Calculated properties

With BLYP, we obtain for BaN3Sr2Ta (Amm2) (remark: doubtful: it includes the strain energy of another functional's geometry) an enthalpy of mixing ΔH_mix from the Cmcm end members Sr3TaN3 and Ba3TaN3 of 24.78 meV atom⁻¹.

With OFR2, we obtain for lead incorporated on the aluminum sublattice (site 3 of 3) in Al6Ru (Cmcm) (substituted fraction x = 1/24) a near-Fermi-level density of states (DOS, window half-width ≈ 0.4 eV) of 0.298 states/eV per atom.

With HSE06, we obtain for NaO6RbTa2 (P4/mmm) a calculated largest eigenvalue gap in the neighborhood of the Fermi level of 3.514 eV and a calculated gap between the highest occupied and lowest unoccupied levels of 3.514 eV.

Calculations on molybdenum incorporated on the tantalum sublattice (site 3 of 3) in C7Ta6Ti (R-3m) (dopant: Mo, 16.7%) with MS-B86bl yield a near-Fermi-level density of states (DOS, window half-width ≈ 0.4 eV) of 0.345 states/eV per atom.

Experiment gives undoped SnS2 (2H polytype, hexagonal layered, P-3m1) a band gap of 2.25 eV (single crystal, 300 K, FTIR optical absorption). Calculations on As substituting for Sn in SnS2 (I41/amd) (1 in 8) with r2SCAN+rVV10 yield a calculated largest eigenvalue gap in the neighborhood of the Fermi level of 0.257 eV and a calculated gap between the highest occupied and lowest unoccupied levels of 0.000 eV.

Calculations on magnesium sesquicarbide (C2/m) with BEEF-vdW yield a calculated largest eigenvalue gap in the neighborhood of the Fermi level of 1.704 eV and a calculated gap between the highest occupied and lowest unoccupied levels of 1.704 eV.

With PBEsol, we obtain for a slab cut parallel to the (001) plane of Fe4Sn6Y (thickness t ≈ 9 Å (ordered-cell indices), Pb substitution at the outermost Sn sites) a near-Fermi-level density of states (DOS, window half-width ≈ 0.2 eV) of 0.805 states/eV per atom, a spin polarisation of the electronic states near the Fermi level of -30.81 % and a largest single-site spin moment (m_max) of 1.955 μ_B.

Calculations on a (110)-oriented FePd3Ti4 surface (P4/mmm) (8.0 Å thin film) with r2SCAN yield a calculated energy gap of 0.00 eV.